Simulation summary

compound  symmetry  system  method  calculated band gap [eV]  expt.
TeAsI  P2₁/m  two-dimensional (2D) nanosheet, 1 layer thick  HISS+SOC  1.66  -
Hf3Co2NiSi3  P3m1  -  PBEsol  0.00  -
CdZnSeTe (010) surface  Cc  12.9 Å thick  HSE06  2.22  -
NaMgCuF₆  P312  -  HSE06  4.19  -
Y₅AuCu₄ (101) surface  P4/mmm  10.2 Å thick  N12  0.00  -
CdZn₄Se₄Te (100) surface  I4̄m2  8.2 Å thick  PBEsol  1.46  -
ordered In₀.₅Ga₀.₅Sb  P3m1  -  PBEsol  0.00  In0.5Ga0.5Sb (alloy, F-43m): band gap 0.34 eV
In₃PAs₂ (100) surface  Imm2  4.3 Å thick  HSE06  2.32  bulk In3PAs2 (alloy, F-43m): band gap 0.7 eV (0 K, transmission edge and photoluminescence)
WMoRuPt  Pmmm  -  OFR2  0.00  -
Zr₆C₂N  -  (101)-oriented film, approximately 10 Å in thickness, {301}-oriented with respect to the parent tetragonal axes  WC  0.00  -
SrAgZnSi₂ (100) surface  I4̄m2  4.3 Å thick  HSE03  0.00  -
ordered CdSe₀.₂Te₀.₈ (100) surface  Imm2  9.1 Å thick  HISS  2.48  bulk CdSe0.2Te0.8 (alloy, F-43m): band gap 1.43 eV (photoluminescence)